PtCo₂Si₆ (P3̄m1) by rSCAN -> N(E) within ~0.2 eV of EF 0.237 states/eV per atom
Pt2SSe3 (P3m1) by DFT (LDA) (remark: doubtful) -> N(E) within ~0.2 eV of EF 0.208 states/eV per atom
AuLuGe (P6₃mc), +1% uniaxial strain along [0001] by SCAN (remark: doubtful) -> N(E) within ~0.2 eV of EF 0.119 states/eV per atom
CrW₂Ta₂Ti (C2/m), +3.6% uniaxial strain along [100], other dimensions held by r²SCAN+rVV10 -> N(E) within ~0.2 eV of EF 0.402 states/eV per atom
Co2InBi (P21), at 4 GPa by r²SCAN+rVV10 (remark: doubtful) -> N(E) within ~0.2 eV of EF 0.620 states/eV per atom
Nb₂S₃Te (P3m1) by DFT-PBE -> N(E) within ~0.2 eV of EF 0.940 states/eV per atom
Cu₂Pt (P3̄m1) by AM05 -> N(E) within ~0.2 eV of EF 0.348 states/eV per atom, Fermi velocity averaged over the Fermi surface 8.351 10⁵ m/s
SnH₂ (I4/mmm) by DFT-PBEsol -> N(E) within ~0.2 eV of EF 0.230 states/eV per atom, Fermi velocity averaged over the Fermi surface 10.46 10⁵ m/s
Zn₂Mn₃Cr₃C₂ (P4mm) by DFT-PBEsol -> N(E) within ~0.2 eV of EF 1.104 states/eV per atom, spin polarization near EF -14.73 %, largest atomic spin magnetic moment 1.469 μB
rocksalt TiC by LAK -> N(E) within ~0.2 eV of EF 0.119 states/eV per atom, isotropic shear modulus μ (Hill approximation) 190.9 GPa, VRH Young's modulus 459.4 GPa, c11 535.3 GPa, c12 119.1 GPa, c44 180.3 GPa [measured: shear modulus 187 GPa (single-crystal shear modulus on the glide plane), Young's modulus 460 GPa (cubic, ceramic, approximate), C11 500 GPa, C12 113 GPa, C44 177 GPa (single crystal)]
Cr₃VSi₄ (R3) by DFT-PBEsol -> N(E) within ~0.2 eV of EF 0.909 states/eV per atom
SnCu₃ (Pmmn), +1.6% biaxial strain in the (001) plane by DFT-PBE -> N(E) within ~0.2 eV of EF 0.264 states/eV per atom, energy relative to the unstrained structure 1.779 meV atom⁻¹, average in-plane stress (tensile positive) 1.398 GPa
TiAlCN (P4/mmm), on the lattice of VTiCN by PW91 -> N(E) within ~0.2 eV of EF 0.058 states/eV per atom
Ti2Ag (I4/mmm), +1% biaxial strain in the (001) plane by DFT-PBE -> N(E) within ~0.2 eV of EF 0.628 states/eV per atom, Fermi velocity averaged over the Fermi surface 3.579 10⁵ m/s
Ta2AsP (P-6m2), +3% uniaxial strain along [11-20] by DFT-PBEsol -> N(E) within ~0.2 eV of EF 0.157 states/eV per atom, energy relative to the unstrained structure 9.077 meV atom⁻¹, uniaxial tensile stress (negative in compression) 5.862 GPa
C15 Ir₂Sc, +1.6% biaxial strain in the (110) plane by DFT (r2SCAN) -> N(E) within ~0.2 eV of EF 0.649 states/eV per atom
η-Sn₄Au (Ccce), -0.5% biaxial strain in the (001) plane by revTPSS -> N(E) within ~0.2 eV of EF 0.443 states/eV per atom, energy relative to the unstrained structure 0.391 meV atom⁻¹, average in-plane stress (tensile positive) -0.525 GPa
CdGeN₂ (P6̄m2) by DFT (LDA) -> N(E) within ~0.2 eV of EF 0.565 states/eV per atom
Zn₄Cu₂AuPt (Pmmm) by DFT (r2SCAN) -> N(E) within ~0.2 eV of EF 0.252 states/eV per atom
Ni₂CoSi₆ (I4/mmm), -0.5% biaxial strain in the (110) plane by DFT (LDA) -> N(E) within ~0.2 eV of EF 0.170 states/eV per atom
ZnPdBaAs₂ (C2/m), +2.4% biaxial strain in the (001) plane, other dimensions held by PW91 -> N(E) within ~0.2 eV of EF 0.486 states/eV per atom
NiPtGeSi (P2₁/m), +2% uniaxial strain along [100] by DFT-PBE -> N(E) within ~0.2 eV of EF 0.363 states/eV per atom, energy relative to the unstrained structure 2.689 meV atom⁻¹, uniaxial tensile stress (negative in compression) 3.140 GPa
Sn2SiGe3 (Imm2), +1% biaxial strain in the (001) plane by DFT (LDA) -> N(E) within ~0.2 eV of EF 0.033 states/eV per atom, energy relative to the unstrained structure 1.747 meV atom⁻¹, average in-plane stress (tensile positive) 1.101 GPa
TiNbCSi (P4/mmm), at 1.5 GPa by DFT-PBEsol -> N(E) within ~0.2 eV of EF 0.445 states/eV per atom, Fermi velocity averaged over the Fermi surface 4.845 10⁵ m/s